NbPt3 (space group P2_1/m) / PBEsol / volume per atom: 15.4 Å³/atom; vs expt.: volume = 15.35 Å³/atom (diffraction)
CsCuS6 (space group P-1) / B3LYP (remark: it relaxed far from the starting structure) / volume per atom: 45.1 Å³/atom; vs expt.: volume = 25.24 Å³/atom (diffraction)
Nb2CAs MAX phase / r2SCAN, at 300 K with vibrations / volume per atom: 14.5 Å³/atom
berthierite (FeSb2S4) (space group Pnma) / r2SCAN / volume per atom: 22.4 Å³/atom; vs expt.: volume = 21.65 Å³/atom (diffraction)
beta-RuP4 / HSE06 / volume per atom: 15.4 Å³/atom; vs expt.: volume = 15.44 Å³/atom (diffraction)
CaB3O3(OH)5·4H2O (space group P21/c) / r2SCAN / volume per atom: 8.2 Å³/atom
Ni3Sn-type LaAl3 (space group P63/mmc) / r2SCAN+D4 / volume per atom: 22.2 Å³/atom
cubic Laves phase GdPt2 / revPBE / volume per atom: 19.5 Å³/atom; vs expt.: volume = 18.54 Å³/atom (diffraction)
TmIn3 (space group Pm-3m) / vdW-DF2 / volume per atom: 27.6 Å³/atom; vs expt.: volume = 23.72 Å³/atom (diffraction)
LaNi (space group Cmcm) / PET-OMat (a learned potential that was trained on PBE), at its own relaxed structure and not DFT's / volume per atom: 22.7 Å³/atom
Na2Be4(B2O5)(BO3)2 (space group P1) / PBE0 / volume per atom: 9.6 Å³/atom
hexagonal La2O2S / revPBE / volume per atom: 20.3 Å³/atom; vs expt.: volume = 19.70 Å³/atom (diffraction)
CoB (space group Pnma) / optB86b-vdW / volume per atom: 7.7 Å³/atom; vs expt.: volume = 7.86 Å³/atom (diffraction)
Li2SO4·H2O (space group P2_1) / r2SCAN+D3 / volume per atom: 9.9 Å³/atom; vs expt.: volume = 10.33 Å³/atom (diffraction)
Li2Mo2O5(SeO3)2 (space group Pmn2_1) / r2SCAN+rVV10 / volume per atom: 12.7 Å³/atom
dolomite CaMg(CO3)2 (space group R-3) / r2SCAN+D3 / volume per atom: 10.5 Å³/atom; vs expt.: volume = 10.72 Å³/atom (diffraction)
orthorhombic Cs2SO4 / optB86b-vdW / volume per atom: 19.9 Å³/atom; vs expt.: volume = 20.13 Å³/atom (diffraction)
rock-salt EuTe (space group Fm-3m) / vdW-DF2 / volume per atom: 38.3 Å³/atom; vs expt.: volume = 35.68 Å³/atom (diffraction)
SrHI3O9 (space group P2_1/c) / PBE+D3 / volume per atom: 15.0 Å³/atom
CsCl-type CsI (space group Pm-3m) / r2SCANh / volume per atom: 49.2 Å³/atom; vs expt.: volume = 47.62 Å³/atom (diffraction)
GaP / r2SCAN+D4 / volume per atom: 20.0 Å³/atom; vs expt.: volume = 20.24 Å³/atom (diffraction)
FeSO4 (space group Pnma) / r2SCAN+D3 (remark: D3 may have made this false) / volume per atom: 11.6 Å³/atom; vs expt.: volume = 11.81 Å³/atom (293 K, diffraction)
strontiofluorite (SrF2) / revPBE+D3 / volume per atom: 16.8 Å³/atom; vs expt.: volume = 16.26 Å³/atom (diffraction)
YTe3 (space group Cmcm) / SCAN / volume per atom: 30.4 Å³/atom